DFT results

Ag3TaSSe3 [R3m] (+2% biaxial strain in the (11-20) plane, other dimensions held) was studied in hybrid DFT (HSE06), where its mean nearest-neighbour distance equals 2.461 Å, its minimum first-shell distance around Se equals 2.450 Å and its longest Se bond length in the first coordination shell equals 2.699 Å. MgLa₂CoAg [P4/mmm] was studied in PBEsol+DMFT, where its largest lasting magnetic moment of any d shell in the paramagnetic regime equals 0.069 μ_B, its largest instantaneous d-shell magnetic moment equals 1.332 μ_B and its m*/m_band equals 1.054. Within PBEsol+SOC, UCuP2 [I4/mmm] (+3% biaxial strain in the (001) plane) (remark: doubtful) is found to have a net spin moment of 0.21 μB/atom. Measurements on UCuP2 (I4/mmm) find a net moment of 0.245 μB/atom (by magnetic measurements, on a single crystal). MnCoPd2Ni8 [P-1] (+0.8% biaxial strain in the (001) plane) was studied in DFT (r2SCAN), where its theoretical band gap equals 0.00 eV. Within DFT (r2SCAN), RuFeCoGa [P4/nmm] is found to have an average DOS within approximately ±0.4 eV of the Fermi level of 0.603 states/eV per atom, a spin polarisation in the vicinity of the Fermi level of 9.55 %, a largest single-site spin moment (m_max) of 2.993 μ_B and a total energy with respect to the F-43m-ordered phase of -14.08 meV/atom. Within DFT-PBEsol, PdZrF₆ [R-3] (at 3 GPa) is found to have an average volume per atom of 13.5 Å³/atom. Within EV93, Sr₃Sc₂O₆ [I4/mmm] is found to have an electron band mass of 1.46 mₑ. Within CHGNet 0.3.0 (machine-learned potential), CoWF₆ [R-3] is found to have a Hill shear modulus of 11.54 GPa, an isotropic Young's modulus in the Voigt–Reuss–Hill (VRH) scheme of 30.81 GPa, a stiffness matrix element C11 of 45.69 GPa, a stiffness matrix element C12 of 11.98 GPa, a stiffness matrix element C13 of 32.82 GPa and a stiffness matrix element C33 of 59.14 GPa. Within DFT (LDA), Pb₃HgZn₃S₇ [R3m] is found to have a harmonic average of the effective mass of holes over crystal directions of 0.479 mₑ. Within MACE-MPA-0 (machine-learned potential), Zr₃TiSe₈ [P-43m] is found to have a ΔHf of -1.03 eV/atom. BaAl₂Ga₂O₇ [P6₃/m] (at 4.5 GPa) was studied in HSEsol, where its theoretical band gap equals 6.06 eV. Within vdW-DF3-opt2, AuPd₄ [R-3m] (remark: doubtful: it includes the strain energy of another functional's geometry) is found to have a relative energy E_rel (reference: I4/mmm structure) of 9.77 meV/atom. Within HISS+SOC, Lu2AsTe [P-6m2] is found to have an average DOS within approximately ±0.4 eV of the Fermi level of 0.333 states/eV per atom. Sn8Ge3Si5 [Pm] was studied in PET-OMAD-S (machine-learned potential), where its Debye characteristic temperature from elastic data equals 240.9 K. zinc-blende SrO was studied in N12, where its average volume per atom equals 21.3 Å³/atom. When SrO (Fm-3m) is measured, the volume is 14.99 Å³/atom (diffraction). Within evGW0@r2SCAN, Mg5ZnSSe5 [R3] is found to have a theoretical band gap of 4.38 eV. LaBiO₃ [P-3m1] was studied in hybrid DFT (HSE06), where its theoretical minimum vertical band gap equals 3.623 eV. Within r2SCAN+D3(BJ), C₈H₁₈N₂Te₄ [C2/m] (-1.5% biaxial strain in the (100) plane) is found to have a longest H bond length in the first coordination shell of 1.096 Å. LiNbO3-type ZnGeO₃ was studied in hybrid DFT (HSE06), where its theoretical band gap equals 3.70 eV. Within DFT-PBEsol, SrCaO2 [P-3m1] is found to have a ΔHf of -2.80 eV/atom. MgZrCu [P4/nmm] was studied in DFT-PBEsol, where its average volume per atom equals 18.3 Å³/atom. Within PET-OMat-S (machine-learned potential), Ta6FeP2 [P-62m] (+2.25% shear strain between [1-100] and [11-20]) is found to have an elastic strain energy of 2.337 meV/atom and a shear stress of 2.175 GPa. Within PET-MAD-S 1.6+D3(BJ) (machine-learned potential), C₁₂H₁₀Cl₂HgN₂O₄ [P-1] is found to have an average volume per atom of 11.1 Å³/atom. As measured, C12H10Cl2HgN2O4 (P-1) has a volume of 11.63 Å³/atom (298 K, diffraction). A two-dimensional structure of Sb₂S₃ (+1.6% uniaxial strain along a shortest lattice vector, other dimensions held) was studied in DFT (LDA), where its electron affinity equals 4.55 eV. Within DFT-PBEsol, Ag₃AuCd₂O₈ [P-1] (-3.6% biaxial strain in the (010) plane) is found to have an elastic strain energy of 19.45 meV/atom and a mean biaxial stress (tension positive) of -7.027 GPa. Within BEEF-vdW, TaRuCo2 [P4/mmm] (+2.4% uniaxial strain along [100], other dimensions held) (remark: without LO-TO splitting) is found to have a highest-frequency Γ mode without LO–TO splitting of 222 1/cm. Cr₂Pt₉Cu [I4/mmm] (I4/mmm order with 67% unlike pairs) was studied in DFT (r2SCAN), where its net spin moment equals 0.45 μB/atom. Within DFT-PBEsol, U₂Cu₄Bi₅ [I4/mmm] (remark: not the ground state) is found to have an average volume per atom of 22.2 Å³/atom. RbKCu₂C₄ [P-4m2] (at 6 GPa) was studied in DFT (r2SCAN), where its electron band mass equals 0.28 mₑ. Within DFT (LDA), Ni₂S₃ [R-3] (remark: doubtful: it includes the strain energy of another functional's geometry) is found to have a ΔHf of -0.47 eV/atom. Within M08-HX, GaBP₂ [P3m1] (+0.8% biaxial strain in the (11-20) plane) is found to have a theoretical minimum vertical band gap of 3.612 eV. Within DFT-PBEsol, CoNi₅Al [I4mm] (on the lattice of CoCu5Al) is found to have a theoretical band gap of 0.00 eV.